Sr3MnN3 (P63/m): theory against experiment

Lattice constant c: calculated: GGA-PBEsol 5.183 Å; r²SCAN 5.261 Å | lab: 5.298 Å
Lattice constant a: calculated: GGA-PBEsol 7.596 Å; r²SCAN 7.631 Å | lab: 7.642 Å